[r2SCAN] TiMnNiGa (F-43m): volume = 13.3 Å³ per atom
[r2SCAN] Ni8PtSi4B2 (I-42m): volume = 10.5 Å³ per atom
[r2SCAN] ZnTeO4 (Pbcn): volume = 11.2 Å³ per atom
[r2SCAN] ScPtZnIn (F-43m): volume = 17.5 Å³ per atom
[r2SCAN] Ca2Ni3SnGe (Pmma): volume = 19.1 Å³ per atom
[r2SCAN] Pu2O2(CN2) (P-3m1): volume = 15.3 Å³ per atom
[r2SCAN+rVV10] C3H6ClNO (P21/c): volume = 9.8 Å³ per atom [experiment: volume = 10.53 Å³/atom (296 K, diffraction)]
[r2SCAN+rVV10] TlLaSn2Cl8 (P-1): volume = 31.2 Å³ per atom
[r2SCAN] K5Eu2Si4O13F (P21/m): volume = 15.2 Å³ per atom [experiment: volume = 15.13 Å³/atom (293 K, diffraction)]
[r2SCAN] Nb4AgSnC2 (P-6m2): volume = 15.6 Å³ per atom
[r2SCAN] Y2Pd4CuP3 (P-4m2): volume = 16.7 Å³ per atom
[r2SCAN] Cu2Pt3O8 (P-1): volume = 11.5 Å³ per atom
[r2SCAN] CaCu6In6 (Immm): volume = 17.5 Å³ per atom
[r2SCAN] K3Cd2Cl2F5 (I4/mmm): volume = 19.7 Å³ per atom
[r2SCAN] Mn3N (P6322): volume = 11.8 Å³ per atom
[r2SCAN] BaCuGaP2 (C2/m): volume = 22.3 Å³ per atom
[r2SCAN+rVV10] K3SnSe3 (P21/c): volume = 32.8 Å³ per atom
[r2SCAN] Zr2FeSb (P21/m): volume = 20.4 Å³ per atom
[r2SCAN+rVV10] GdAgTe2 (P-421m): volume = 29.8 Å³ per atom
[r2SCAN] Y4Al5Si2 (P2/m): volume = 21.6 Å³ per atom
[r2SCAN] Cu4ZnGe (Cmcm): volume = 13.2 Å³ per atom
[r2SCAN+rVV10] FrBi2Cl7 (Cmmm): volume = 32.4 Å³ per atom
[r2SCAN+U+rVV10] Rb3TlMn2Br8 (P-3m1): volume = 37.9 Å³ per atom
[r2SCAN] Dy3SbO3 (C2/m): volume = 18.4 Å³ per atom